ordered MnSe0.5Te0.5 (space group P-6m2), under biaxial strain of -1.2% in the (0001) plane by PBE => atomic volume 21 Å³ per atom
Th2SbN2 (space group I4/mmm) by CHGNet 0.3.0 (machine-learned potential) => atomic volume 23 Å³ per atom [expt.: volume = 22.25 Å³/atom (diffraction)]
intermetallic Ti3Zn5 (space group P4/mmm) by PBE => atomic volume 15 Å³ per atom
Al3As2PO12 (space group C2), +0.8% uniaxial deformation along [001] by CHGNet 0.3.0 (machine-learned potential) => atomic volume 15 Å³ per atom